Calculated properties

* InGa3Al2N6 (space group Cm): DFT (PBEsol) electron effective mass 0.20 electron masses
* Ge$_{6}$S$_{3}$SeTe$_{2}$ (space group C2/m, #12): r2SCAN meta-GGA theoretical band gap 0.26 eV
* lithium iron(III) oxide (space group P6$_{3}$mc, #186), +1.5% biaxial strain in the (0001) plane: r2SCAN meta-GGA (remark: not the ground state) magnetic moment 1.25 μB per atom
* GST124, isolated sheet, +2% uniaxial strain along a shortest lattice vector: HSE06 hybrid DFT (remark: doubtful) electron affinity 4.36 eV
* rhombohedral antimony: MS2 (remark: doubtful) density of states within about 0.4 eV of the Fermi level 0.171 states/eV per atom
* Zn$_{3}$MgSe$_{4}$ (space group P3m1, #156): SevenNet-l3i5 (machine-learned potential) lowest optical phonon at the zone centre (negative if imaginary) 34.11 cm⁻¹
* fluorite-type nickel disilicide: DFT (PBEsol) volume 13.1 Å³ per atom; vs expt.: volume 13.17 Å³/atom (diffraction)
* ZnPtSe2 (space group P-3m1): DFT (PBE) density 8.802 g/cm³, mean distance to the nearest neighbour 2.664 Å, lattice constant a 4.143 Å, lattice constant c 5.311 Å, mean distance from the Zn site to its 8 nearest neighbours 2.766 Å
* SnCSi$_{2}$O$_{8}$ (space group Imm2, #44): WC electron effective mass 0.34 electron masses
* BaSrFeBiO6 (space group F-43m): MACE-MPA-0 (machine-learned potential) (remark: not the ground state) volume 14.3 Å³ per atom
* In3PAs2 (space group P3m1): DFT (PBEsol) formation energy -0.19 eV per atom
* PdCoFe$_{2}$ (space group P4/mmm, #123): DFT (PBE) density of states within about 0.2 eV of the Fermi level 0.729 states/eV per atom, mean Fermi velocity 3.309 10⁵ m/s, spin polarisation near the Fermi level -60.05 %, largest spin moment on one atom 2.857 μB
* Mo$_{7}$WN$_{8}$ (space group Cm, #8), +3% biaxial strain in the (010) plane, other dimensions held: r2SCAN meta-GGA density of states within about 0.4 eV of the Fermi level 0.380 states/eV per atom, energy relative to the unstrained cell 45.94 meV/atom, mean in-plane stress, positive in tension 22.58 GPa
* MnPbSe$_{2}$ (space group I4$_{1}$/amd, #141), on the lattice of CaMnSe2: DFT (PBE) magnetic moment 0.00 μB per atom
* NbHfC$_{2}$ (space group P4/mmm, #123), +4.5% biaxial strain in the (001) plane, other dimensions held: DFT-LDA density of states within about 0.2 eV of the Fermi level 0.317 states/eV per atom, mean Fermi velocity 6.802 10⁵ m/s
* Ni$_{2}$PdFe (space group P4/mmm, #123): DFT (PBEsol) volume 11.8 Å³ per atom
* vacancy-ordered double perovskite cesium hexachloroplumbate(IV): DFT (PBE) (remark: without LO-TO splitting) highest zone-center phonon 249 cm⁻¹
* PbSi$_{5}$C$_{6}$ (space group P31m, #157): DFT (PBEsol) hole mass (harmonic mean over directions) 0.673 m_e
* high quartz (silicon dioxide), +3% biaxial strain in the (0001) plane: PET-OMat-S (machine-learned potential) (remark: without LO-TO splitting) highest zone-center phonon 1130 cm⁻¹; vs expt.: unstrained SiO2 (rutile (stishovite), P42/mnm): highest zone-centre phonon 967 cm⁻¹ (Raman scattering)
* germanium carbide (space group Cm, #8), +1.2% uniaxial strain along [010]: DFT (PBEsol) longest distance from Ge to its first shell of neighbours 2.551 Å, mean transverse strain -0.174 %
* Zn6S5Se (space group P-4m2): DFT (PBEsol) lattice constant a 3.822 Å, lattice constant c 16.19 Å, density 4.434 g/cm³, mean distance to the nearest neighbour 2.332 Å, shortest distance from S to its first shell of neighbours 2.325 Å, longest distance from S to its first shell of neighbours 2.326 Å
* Zn3In2Si3N8 (space group Pm): DFT (PBEsol) (remark: doubtful) formation energy -0.50 eV per atom
* YFe2B2 (space group I4/mmm), -4.5% biaxial strain in the (100) plane: DFT-LDA density of states within about 0.2 eV of the Fermi level 0.741 states/eV per atom, spin polarisation near the Fermi level -42.57 %, largest spin moment on one atom 0.768 μB
* L12 TaCo3 (space group Pm-3m), -1.5% biaxial strain in the (110) plane: r2SCAN+rVV10 density of states within about 0.2 eV of the Fermi level 0.683 states/eV per atom, mean Fermi velocity 3.112 10⁵ m/s
* In$_{3}$AlPAs$_{3}$ (space group Pm, #6), at 6 GPa: GW (G₀W₀@PBEsol) theoretical smallest direct gap 1.161 eV
* Zr$_{4}$HfN$_{5}$ (space group Immm, #71), at 4 GPa: DFT (PBE) density of states within about 0.2 eV of the Fermi level 0.309 states/eV per atom
* Ni$_{2}$Co$_{4}$Hf$_{3}$Si$_{6}$ (space group C2/m, #12): DFT (PBE) theoretical band gap 0.00 eV
* W2Mo2S3Se5 (space group P3m1), +0.8% biaxial strain in the (0001) plane: HSE06@PBE theoretical band gap 0.99 eV
* NbTaP$_{2}$ (space group Imm2, #44), +1.5% uniaxial strain along [010]: DFT (PBEsol) energy relative to the unstrained cell 2.861 meV/atom, uniaxial stress, positive in tension 3.757 GPa
* Mo$_{3}$PtTe$_{8}$ (space group Pmm2, #25), +1.5% biaxial strain in the (010) plane: rVV10 longest distance from Mo to its first shell of neighbours 3.193 Å, strain normal to the (010) plane -1.254 %
* Pd$_{5}$La (space group P6/mmm, #191): PW91 density of states within about 0.2 eV of the Fermi level 0.855 states/eV per atom
* SnGeSi2O8 (space group Cmm2), -0.8% biaxial strain in the (100) plane: SevenNet-l3i5 (machine-learned potential) volume 9.4 Å³ per atom